Computed values

Cs<sub>4</sub>I<sub>3</sub>F in Pm-3m
functional: DFT (LDA)
bulk modulus B<sub>0</sub>: 14 GPa

CdAl<sub>2</sub> in Fm-3m
functional: DFT (PBEsol)
bulk modulus B<sub>0</sub>: 62 GPa

SrRh<sub>2</sub>GeP in I4mm
functional: DFT (PBEsol)
bulk modulus B<sub>0</sub>: 89 GPa

RbAlS<sub>2</sub> in C2/c
functional: DFT (PBEsol)
bulk modulus B<sub>0</sub>: 17 GPa

Sn2Ge9Si in P3m1
functional: SevenNet-0 (machine-learned potential)
bulk modulus B<sub>0</sub>: 44 GPa

ordered Cd<sub>0.6</sub>Hg<sub>0.4</sub>Te in R3m
functional: PET-MAD-S 1.6+D3(BJ) (machine-learned potential)
bulk modulus B<sub>0</sub>: 40 GPa

HgZn<sub>3</sub>TeS<sub>3</sub> in Cm
functional: DFT (PBEsol)
bulk modulus B<sub>0</sub>: 64 GPa

MgLaAuGa in F-43m
functional: DFT (PBEsol)
bulk modulus B<sub>0</sub>: 71 GPa

MgNi2Ga in P4/mmm
functional: hybrid DFT (HSE06)
bulk modulus B<sub>0</sub>: 118 GPa

Ru<sub>7</sub>Ir in Cmm2
functional: PET-MAD-S 1.6 (machine-learned potential)
bulk modulus B<sub>0</sub>: 265 GPa

ScIrCo<sub>4</sub> in F-43m
functional: DFT (PBEsol)
bulk modulus B<sub>0</sub>: 215 GPa

Na<sub>4</sub>BaBi<sub>2</sub> in R-3m
functional: vdW-DF-cx
bulk modulus B<sub>0</sub>: 21 GPa

rhombohedral AlF<sub>3</sub>
functional: DFT (r2SCAN)
bulk modulus B<sub>0</sub>: 47 GPa
experimental value: bulk modulus = 53.06 GPa (powder, 295 K, diamond-anvil X-ray diffraction)

MgRuGa in Pmmm
functional: SOGGA
bulk modulus B<sub>0</sub>: 111 GPa

CoAgCu<sub>3</sub> in R3m
functional: MACE-MPA-0 (machine-learned potential)
bulk modulus B<sub>0</sub>: 128 GPa

InB<sub>3</sub>N<sub>4</sub> in Pm
functional: hybrid DFT (HSE06)
bulk modulus B<sub>0</sub>: 233 GPa

Hf4C3N in Cmmm
functional: MACE-MPA-0 (machine-learned potential)
bulk modulus B<sub>0</sub>: 294 GPa

Nb<sub>4</sub>VCr in Amm2
functional: DFT (PBEsol)
bulk modulus B<sub>0</sub>: 191 GPa

InAl2P2Bi in Cm
functional: DFT (r2SCAN)
bulk modulus B<sub>0</sub>: 66 GPa

MnFe<sub>2</sub>Co in I4/mmm
functional: DFT (PBEsol)
remark: doubtful
bulk modulus B<sub>0</sub>: 185 GPa

Sn<sub>2</sub>Pb<sub>3</sub>Si<sub>3</sub> in Cmm2
functional: hybrid DFT (HSE06)
bulk modulus B<sub>0</sub>: 48 GPa

NaRhSe<sub>2</sub> in R-3m
functional: DFT (PBEsol)
bulk modulus B<sub>0</sub>: 58 GPa

NbW<sub>3</sub>VC<sub>5</sub> in P3m1
functional: DFT (PBEsol)
bulk modulus B<sub>0</sub>: 356 GPa

CdSc<sub>2</sub>O<sub>4</sub> in P-42m
functional: SevenNet-l3i5 (machine-learned potential)
bulk modulus B<sub>0</sub>: 72 GPa